DFT results

MgSc2Sn (P4/mmm); LDA; average volume per atom: 20.7 A^3/atom
Cu3Au-type NbIr3, +3% uniaxial strain along [110]; rev-vdW-DF2; average volume per atom: 15.2 A^3/atom; vs expt.: unstrained NbIr3 (Pm-3m): volume = 14.75 Å³/atom (diffraction)
Sc2BiGaO (P4/mmm); rMS-RPBEl; average volume per atom: 20.0 A^3/atom
YScNb2O8 (P2); optB86b-vdW; average volume per atom: 12.1 A^3/atom
MgS2 (R-3m); MS0; average volume per atom: 20.4 A^3/atom
Au3Cu (I4/mmm), +2.4% biaxial strain in the (100) plane; GGA-PBEsol; average volume per atom: 15.8 A^3/atom; vs expt.: unstrained Au3Cu (Pm-3m): volume = 17.07 Å³/atom (diffraction)
Sn3PtS3Se5 (P3m1); rVV10; average volume per atom: 24.3 A^3/atom
MgScSe2 (P4/mmm); GGA-PBEsol; average volume per atom: 20.1 A^3/atom